Calculated properties

Q: What does PBE+D3(BJ) give for vanadium incorporated on the Ta sublattice in TaWSSe₃ (P3m1) (substituted fraction x = 1/4)?
A: The lattice parameter a is 3.302 Å, the c lattice constant is 12.53 Å, the mean dopant–neighbour distance over the 6 closest atoms is 2.514 Å and the ΔV_atom/V_atom is -1.134 %.

Q: What does DFT (r2SCAN) give for the Pb₂O₃ (0 1 0) surface (P2₁/c) (5.8 Å thin film)?
A: The E_vac − E_CBM is 4.42 eV.

Q: What does SCAN give for the wurtzite CdS (10-10) surface (P6₃mc) (18.2 Å thin film)?
A: The calculated band gap is 1.61 eV.
Experimentally, bulk CdS (wurtzite, P63mc) has a band gap of 2.58 eV (exciton reflectance).

Q: What does DFT-PBEsol give for the (111) surface of Mo (Im-3m) (4.5 Å film) (remark: doubtful)?
A: The workfunction is 3.97 eV.
In the lab, the (111) surface of Mo (Im-3m) shows a work function of 4.36 eV (bcc, single crystal, (111) face).

Q: What does HSE06@PBE give for ordered GaAs₀.₂Sb₀.₈ (I-4)?
A: The calculated band gap is 0.76 eV.
Experiment gives GaAs0.2Sb0.8 (alloy, F-43m) a band gap of 0.68 eV (polycrystal, 300 K, optical).

Task: estimate the PET-OMat-S (machine-learned potential) result for Si incorporated on the Ge sublattice in CaPd₂Ge₂ (I4/mmm) ((001) biaxial strain ε_∥ = -1.5% (ordered-cell indexing), 1 of 10 sublattice sites).
Answer: ΔE_sub -0.25 eV

Task: estimate the DFT-PBEsol result for the AuCuSn₂ (11-20) surface (P-6m2) (4.2 Å thin film).
Answer: average nearest-neighbor distance ⟨d_NN⟩ 2.568 Å, film thickness t from the outermost nuclear positions 2.607 Å and shortest interatomic contact 2.398 Å

Q: What does RPBE give for the Sn₂PbSeTe₂ (11-20) surface (P3m1) (8.8 Å thin film) (remark: doubtful: it includes the strain energy of another functional's geometry)?
A: The specific surface energy is 0.08 J m-2.

Q: What does DFT (LDA) give for the CaNi₂Si₂ (1 0 0) surface (I4/mmm) (8.0 Å thin film)?
A: The near-Fermi-level density of states (DOS, window half-width ≈ 0.2 eV) is 0.531 states/eV per atom.

Task: estimate the DFT (LDA) result for the ferroelectric NaNO₂ (0 1 0) surface (5.4 Å thin film).
Answer: specific surface energy 0.51 J m-2

Task: estimate the DFT (LDA) result for the (11-20) surface of IrCo (R-3m) (9.2 Å film).
Answer: average nearest-neighbor distance ⟨d_NN⟩ 2.481 Å, film thickness t from the outermost nuclear positions 7.702 Å and shortest interatomic contact 2.424 Å

Q: What does DFT-PBE give for the CaCo₂P₂ (1 0 0) surface (I4/mmm) (3.9 Å thin film)?
A: The specific surface energy is 1.32 J m-2.

Task: estimate the WC result for the HfSi (10-10) surface (P6₃/mmc) (15.9 Å thin film).
Answer: calculated band gap 0.00 eV

Q: What does DFT (LDA) give for a slab model of the (110) surface of GaCo (approximately 12 Å thick, with Al on the outermost Ga sites)?
A: The near-Fermi-level density of states (DOS, window half-width ≈ 0.2 eV) is 0.609 states/eV per atom.

Task: estimate the r2SCAN+D3(BJ) result for the monoclinic Ag₂CO₃ (0 0 1) surface (4.9 Å thin film).
Answer: calculated band gap 1.77 eV
Measurements on bulk Ag2CO3 (monoclinic, P21/m) find a band gap of 2.5 eV.

Q: What does PET-OMat-S (machine-learned potential) give for Ga incorporated on the Si sublattice in alpha-Pt₂Si (substituted fraction x = 1/8)?
A: The ΔE_sub is 0.41 eV.